| Formula | Symmetry | System | Theory | Calculated electronic band gap [eV] | experiment |
|---|---|---|---|---|---|
| rhombohedral lead cadmium telluride Pb3CdTe4 | R-3m | (11-20) surface plane, 9.0 Å film | DFT-PBEsol | 0.82 | - |
| osbornite (titanium(III) nitride) | - | (110) surface plane, 10.5 Å film | DFT-PBE | 0.00 | bulk TiN (rock-salt (B1), Fm-3m): band gap 0 eV (a metal, no gap) |
| Na2BrF | P4/mmm | - | vdW-DF-cx | 4.67 | - |
| orthorhombic indium gallium nitride InGa2N3 | Cmc21 | - | HSE06@PBE | 2.16 | - |
| CrTaO4 | I41md | - | PBE+rVV10L+U | 2.21 | CrTaO4 (alloy, P42/mnm): band gap 2.82 eV (UV-vis diffuse reflectance) |
| orthorhombic ordered Mg0.25Zn0.75O | Amm2 | - | DFT (LDA) | 1.11 | Mg0.25Zn0.75O (alloy, P63mc): band gap 3.83 eV (film, optical absorption) |
| c-boron monoarsenide | - | - | HSE06@PBE | 1.83 | band gap 1.83 eV (zincblende, single crystal, UV-Vis transmission) |
| orthorhombic lanthanum yttrium zirconium oxide LaYZr2O7 | Imma | - | LAK | 4.07 | - |
| monoclinic SeTe2 | C2 | (100) surface plane, 10.8 Å film | HSE03 | 0.94 | - |
| tetragonal intermetallic Pt2CuAl6 | I4/mmm | - | DFT-r2SCAN | 0.00 | - |
| tetragonal CNV2 | P4/mmm | (110) surface plane, 8.3 Å film | DFT (LDA) | 0.00 | - |
| Sr2MgB2S6 | C2/m | (100) surface, 4.8 Å film | DFT-PBE | 1.99 | - |
| orthorhombic magnesium cadmium zinc oxide MgCdZn2O4 | Amm2 | - | DFT-HSE06 | 2.28 | - |
| ZnInAlO4 | R3m | (11-20) surface, 6.6 Å film | HSE03 | 2.98 | - |
| wurtzite boron monophosphide | - | (10-10) surface plane, 16.6 Å film | DFT (LDA) | 0.41 | bulk BP (F-43m): band gap 2.0 eV (298 K) |
| monoclinic GeLi4S6Si | Cm | (010) surface plane, 17.7 Å film | HSEsol | 3.41 | - |